WTi3Se5Te2S [P3m1]; optB88-vdW; mean density of states in a window of roughly ±0.4 eV centred on EF 0.490 states/eV per atom
(111) cubic C surface [Fd-3m, no. 227], hydrogen-terminated film, 16.4 Å thick; GGA-PBEsol; computed min. direct gap 2.651 eV [lab value: C (Fd-3m): smallest direct gap 7.06 eV (extrapolated to 0 K, by spectroscopic ellipsometry, on type IIa diamond, or 7.14 eV by another analysis of the spectra)]